Computed values

1. Ni$_{2}$Pt (I4/mmm, no. 139), (100)-oriented surface, 5.3 Å film: LDA WF 5.48 eV
2. δ-Al$_{3}$Ni$_{2}$, (10$\bar{1}$0)-oriented surface, 10.5 Å film: PBE WF 4.54 eV
3. Cu2Zn (I4/mmm), (100) surface, 3.9 Å film: PBE WF 4.18 eV
4. MnP-type nickel monosilicide, (001)-oriented surface, 8.2 Å film: vdW-DF-C09 WF 4.33 eV [expt.: NiSi (Pnma): work function = 4.82 eV]
5. Ag3Sn (Pmmn), (100) surface, 7.2 Å film: PBEsol WF 4.51 eV
6. pyrite iridium(IV) oxide, (110)-oriented surface, 5.2 Å film: r2SCAN (remark: doubtful: the cells may differ in a second way, such as a distortion that only some of them made, so their differences needn't come from the stated change) WF 5.57 eV
7. PbSb$_{2}$Te$_{4}$, Al atom occupying a Pb lattice site in a sheet, 1 in 4: MS2 WF 4.51 eV
8. CsCl-type nickel monoaluminide, (101)-oriented surface, 12.2 Å film: LDA WF 4.80 eV [expt.: NiAl (CsCl structure (B2), Pm-3m): work function = 4.81 eV ((110) face, photoemission low-energy cutoff)]
9. NbTaC$_{2}$ (P$\bar{6}$m2, no. 187), (11$\bar{2}$0)-oriented surface, 7.3 Å film: r2SCAN WF 4.12 eV
10. VZrSi$_{2}$ (Pmn2$_{1}$, no. 31), (100)-oriented surface, 7.3 Å film: PBE WF 3.91 eV
11. NiTiSi$_{4}$ (R$\bar{3}$m, no. 166), (11$\bar{2}$0)-oriented surface, 9.1 Å film: LDA WF 4.78 eV
12. ZrHfN (Pmn2$_{1}$, no. 31), (100)-oriented surface, 8.1 Å film: PBEsol WF 3.21 eV
13. Zn$_{2}$CdMgO$_{4}$ (Amm2, no. 38), (010)-oriented surface, 8.0 Å film: revTPSS WF 4.91 eV
14. ScGe$_{2}$SbSe$_{5}$ (P3m1, no. 156), two-dimensional structure, 2 layers: rev-vdW-DF2 (remark: doubtful) WF 4.22 eV
15. TiSb$_{2}$ (titanium diantimonide) (I4/mcm, no. 140), (101)-oriented surface, 4.4 Å film: PBE WF 4.50 eV
16. Al (aluminium), (110)-oriented surface, 12.8 Å film: PBEsol WF 4.21 eV [expt.: work function = 4.06 eV (fcc, (110) face)]